Within HSE06@PBE, HgZnS2 (P3m1) (+1% biaxial strain in the (10-10) plane, other dimensions held) is found to have a theoretical bandgap energy of 1.4 eV. Within PBE+D3(BJ), trigonal ordered In0.25Ga0.75Se (#156) is found to have a reciprocal of the direction-averaged inverse hole effective mass of 0.171 m0, a G_VRH of 18.00 GPa, an aggregate Young's modulus Y (VRH) of 45.06 GPa, a single-crystal elastic constant C11 of 83.73 GPa and a single-crystal elastic constant C12 of 24.49 GPa. Within GGA-PBEsol, orthorhombic Ga4TeSeS2 (#42) ([001] axis strained uniaxially by -0.5%) is found to have a theoretical bandgap energy of 0.0 eV. rhombohedral ordered Sc0.75In0.25N (#166) ([1-100] axis strained uniaxially by +2.4%) was studied in GGA-PBE, where its reciprocal of the direction-averaged inverse hole effective mass equals 0.404 m0, its E(ε) − E(0) equals 6.645 meV per atom and its σ_uniaxial (tensile > 0) equals 7.496 GPa. tetragonal Rb2NaSbI6 (#123) was studied in WC, where its ΔHf equals -1.3 eV per atom. Within GGA-PBEsol, orthorhombic W3MoGeSi7 (#44) ((001) biaxial strain, ε∥ = +2.4%, ε⊥ = 0) is found to have a D(E) averaged from about 0.4 eV below to about 0.4 eV above EF of 0.148 states/eV per atom and an average in-plane stress (tensile positive) of 11.68 GPa. Within GGA-PBE, trigonal Ba2SrTi3O9 (#156) (-0.75% biaxial strain parallel to (001)) is found to have a lattice parameter c of 7.021 Å, a mass density of 5.524 g/cm^3, a mean distance to the closest neighbouring atom of 2.053 Å, a shortest bond length from Sr to its first coordination sphere of 2.685 Å, a longest Sr bond length in the first coordination shell of 2.993 Å and an ε⊥ (normal to the (001) plane) of 0.086 %. tetragonal W5Co3Pt2 (#123) was studied in revPBE, where its D(E) averaged from about 0.2 eV below to about 0.2 eV above EF equals 0.658 states/eV per atom. Within PET-OMat-S (machine-learned potential), InTe (Fm-3m) (remark: without LO-TO splitting) is found to have a highest optical phonon frequency at Γ of 67 cm⁻¹. Within GGA-PBE, orthorhombic Sn3SSe2 (#71) is found to have a mass density of 5.619 g/cm^3, a mean distance to the closest neighbouring atom of 2.969 Å, a lattice parameter a of 4.236 Å, a length of lattice vector b of 6.000 Å, a lattice parameter c of 12.70 Å and an average distance from the Sn site to its 6 nearest neighbors of 2.997 Å. Within GGA-PBEsol, MoFe2B4 (Immm) (+0.75% uniaxial strain along [001]) is found to have a D(E) averaged from about 0.2 eV below to about 0.2 eV above EF of 0.541 states/eV per atom, a spin polarization near EF of -62.90 %, a largest single-site spin moment (m_max) of 0.732 Bohr magnetons, an E(ε) − E(0) of 0.696 meV per atom and a σ_uniaxial (tensile > 0) of 3.628 GPa. Within DFT-LDA, orthorhombic Na2PtO2 (#71) (-2.4% biaxial strain parallel to (001)) is found to have an atomic volume of 13 Å³/atom. Measurements on unstrained Na2PtO2 (Immm) find a volume of 13.71 Å³/atom (diffraction). 1T-tin diselenide ([11-20] axis strained uniaxially by +1.5%) was studied in GGA-PBE, where its theoretical smallest valence-to-conduction band gap at the same k-point equals 0.669 eV. In experiments on unstrained SnSe2 (CdI2 type (C6), P-3m1), the smallest direct gap is 1.62 eV (direct transition, optical absorption). Within GGA-PBE, rhombohedral ordered Hf0.75Zr0.25C (#166) ([0001] axis strained uniaxially by -1.5%) is found to have a lattice parameter a of 3.311 Å, a lattice parameter c of 31.85 Å, a mass density of 11.12 g/cm^3, a mean distance to the closest neighbouring atom of 2.324 Å, a shortest bond length from C to its first coordination sphere of 2.320 Å and a longest C bond length in the first coordination shell of 2.342 Å. cubic PtIn2 (#225) (under 2 GPa pressure) was studied in GGA-PBEsol, where its atomic volume equals 21 Å³/atom. In the lab, PtIn2 (Fm-3m) at ambient pressure shows a volume of 21.48 Å³/atom (diffraction). W2Mo5N7 (P-6m2) (+3% biaxial strain in the (0001) plane) was studied in PET-MAD-S 1.6 (machine-learned potential), where its E(ε) − E(0) equals 27.61 meV per atom and its average in-plane stress (tensile positive) equals 14.37 GPa. tetragonal Y3In2AlN6 (#99) was studied in GGA-PBE (remark: doubtful), where its reciprocal of the direction-averaged inverse hole effective mass equals 0.854 m0. Within GGA-PBE, orthorhombic Na2Bi2S3Se (#44) ([010] axis strained uniaxially by -3.6%) is found to have a longest Na bond length in the first coordination shell of 3.287 Å and a strain averaged over the two transverse directions of 0.835 %. rhombohedral AsRuO3 (#160) ((0001) biaxial strain, ε∥ = +1.6%, ε⊥ = 0) was studied in PET-MAD-S 1.6 (machine-learned potential), where its E(ε) − E(0) equals 6.334 meV per atom and its average in-plane stress (tensile positive) equals 4.618 GPa. tetragonal Na2NiCl4 (#141) (AFM stacking of FM (001) layers) was studied in GGA-PBE, where its magnetization M equals 0.0 Bohr magnetons per atom. Within DFT-LDA, trigonal LuCoTeSe (#156) is found to have an atomic volume of 19 Å³/atom. orthorhombic Li2TaNbO6 (#38) was studied in GGA-PBE, where its theoretical smallest valence-to-conduction band gap at the same k-point equals 3.489 eV. rhombohedral NaLiBi2O6 (#146) was studied in GGA-PBE (remark: doubtful), where its static dielectric constant ε0 equals 19. tetragonal YSc2GaN4 (#139) (-3% biaxial strain parallel to (100)) was studied in SevenNet-l3i5 (machine-learned potential), where its atomic volume equals 12 Å³/atom. hexagonal Na6CSe (#187) was studied in GGA-PBE, where its atomic volume equals 23 Å³/atom. rhombohedral InBNP (#160) was studied in GGA-PBE, where its lowest optical-branch frequency at the BZ center (negative for an imaginary mode) equals 141.6 cm⁻¹. Within GGA-PBEsol, Ca2SiO4 (P21/c) is found to have an atomic volume of 13 Å³/atom. In the lab, it shows a volume of 12.38 Å³/atom (diffraction). monoclinic Hf2SnPtS8 (#10) ([100] axis strained uniaxially by -0.8%) was studied in PBE+D3(BJ), where its atomic volume equals 21 Å³/atom. rock salt zirconium nitride (#225) ([001] axis strained uniaxially by -2.4%) was studied in optB86b-vdW, where its D(E) averaged from about 0.2 eV below to about 0.2 eV above EF equals 0.323 states/eV per atom, its mean Fermi speed equals 10.25 10⁵ m/s, its E(ε) − E(0) equals 12.35 meV per atom and its σ_uniaxial (tensile > 0) equals -13.94 GPa. Within GGA-PBEsol, trigonal ScIn2Ga3N6 (#157) (keeping the ScIn2Al3N6 lattice) (remark: doubtful) is found to have a reciprocal of the direction-averaged inverse hole effective mass of 1.401 m0. monoclinic HfTaO4 (#14) was studied in MACE-MPA-0 (machine-learned potential), where its ΘD (elastic) equals 373.1 K. trigonal In2GaPAs2 (#156) was studied in PBE+D3(BJ) (remark: doubtful: it includes the strain energy of another functional's geometry), where its ΔHf equals -0.2 eV per atom.